Simulation summary

We ran PBEsol on monoclinic InTaO4 (+2.25% shear strain between [100] and [010]) and found that its static εr is 18.1.
We ran HSE06 on Cu2ZnSnS2Se2 (space group C2) and found that its atomic volume is 21.8 Å^3/atom.
When Ti3FeAl4 (space group P4/mmm) is calculated with r2SCAN (remark: without LO-TO splitting), the top zone-centre optical mode is 372 cm^-1.
We ran optB86b-vdW on CaOsPtSi2 (space group I-4m2) and found that its formation energy is -0.77 eV per atom.
When ZnIn2GeN4 (space group Pm) is calculated with PBEsol, the atomic volume is 13.5 Å^3/atom.
When Co4Ni4AsP3 (space group I4mm) is calculated with r2SCAN, the mass density is 7.842 g/cm^3, the average distance from each atom to its closest neighbor is 2.173 Å, the a-axis length is 4.919 Å, the lattice constant c is 11.17 Å, the mean P–neighbor distance (5 nearest neighbors) is 2.188 Å and the mean As–neighbor distance (5 nearest neighbors) is 2.274 Å.
We ran r2SCAN on AgZn3 (space group I4/mmm) and found that its basal-plane resistivity due to electron-phonon scattering at 300 K is 6.576 μΩ·cm, its c-axis ρe-ph at 300 K is 8.274 μΩ·cm, its electron-phonon coupling constant λ is 0.423 and its electronic MFP λe (T = 300 K) is 14.26 nm. As measured, Ag0.25Zn0.75 (alloy, P63/mmc) has an electron–phonon coupling constant of 0.312.
We ran PBEsol on Cd2Zn3Se5 (space group I-4m2) (remark: doubtful) and found that its static εr is 10.9.
When Ra2SrWO6 (space group C2/m) is calculated with r2SCAN (remark: doubtful), the electron effective mass m* is 0.75 m0.
We ran r2SCAN+SOC on LaHgS2 (space group Pmma) and found that its formation energy is -1.26 eV per atom.
When Ir2CoAl3 (space group P-3m1) is calculated with HSEsol, the density of states N(E) averaged over approximately EF ± 0.2 eV is 0.210 states/eV per atom.
We ran HSE06 on rock-salt MgO and found that its computed E_gap is 6.52 eV. As measured, it has a band gap of 7.8 eV (magnesia).
We ran HSE06 on TaMoSi2C4 (space group P3m1) (at 4 GPa) (remark: without LO-TO splitting) and found that its top zone-centre optical mode is 795 cm^-1.
When B3N2Sb (space group P3m1) is calculated with BEEF-vdW, the density of states N(E) averaged over approximately EF ± 0.2 eV is 0.160 states/eV per atom.
We ran r2SCAN on TaFe2Ni (space group P4/mmm) (at 2.5 GPa) and found that its atomic volume is 12.3 Å^3/atom.
When Cu2CdSnSSe3 (space group Cm) is calculated with PBEsol, the bulk modulus K is 65 GPa.
When CdZn3S4 (space group Amm2) (-1.6% biaxial strain in the (001) plane) is calculated with PBEsol, the energy relative to the unstrained structure is 2.662 meV atom⁻¹ and the ⟨σ∥⟩ (tension positive) is -1.313 GPa.
When TaNbCu3Al3 (space group P4mm) is calculated with r2SCAN, the a-axis length is 3.845 Å, the lattice constant c is 7.917 Å, the mass density is 7.738 g/cm^3, the average distance from each atom to its closest neighbor is 2.632 Å, the minimum first-shell distance around Cu is 2.558 Å and the maximum first-shell bond length around copper is 2.920 Å.
When Au7Cu (space group Fm-3m) is calculated with EAM (force field), the isotropic shear modulus μ (Hill approximation) is 32.50 GPa, the E_VRH is 91.50 GPa, the elastic stiffness constant C11 is 188.5 GPa, the elastic stiffness constant C12 is 153.9 GPa, the elastic stiffness constant C44 is 49.50 GPa and the isotropic Poisson ratio (VRH) is 0.408.
When LaIrGa5 (space group P4/mmm) (on the lattice of LaCoGa5) is calculated with MACE-MPA-0 (machine-learned potential) (remark: without LO-TO splitting), the top zone-centre optical mode is 246 cm^-1.
When hexagonal K3Sb is calculated with r2SCAN, the atomic volume is 43.0 Å^3/atom. Experiment gives K3Sb (P63/mmc) a volume of 42.02 Å³/atom (diffraction).
We ran BEEF-vdW on Li2MgZnAs2 (space group P-4m2) and found that its atomic volume is 19.1 Å^3/atom.
We ran PBEsol on HSE06 bands + SOC on Al2BPAs2 (space group P3m1) (-0.5% biaxial strain in the (0001) plane) and found that its isotropically averaged electron mobility μe at 300 K is 717.3 cm²/(V s), its mean μe in the strained plane at 300 K is 966.6 cm²/(V s), its μn (300 K, normal to strain plane) is 218.5 cm²/(V s), its hole mobility at 300 K averaged over x, y and z is 406.6 cm²/(V s), its average hole mobility in the strained plane at 300 K is 531.8 cm²/(V s) and its component of the hole mobility tensor normal to the strained plane at 300 K is 156.0 cm²/(V s).
We ran HSE06 on inverse Heusler Mn2NiGa (space group F-43m) and found that its computed E_gap is 0.00 eV.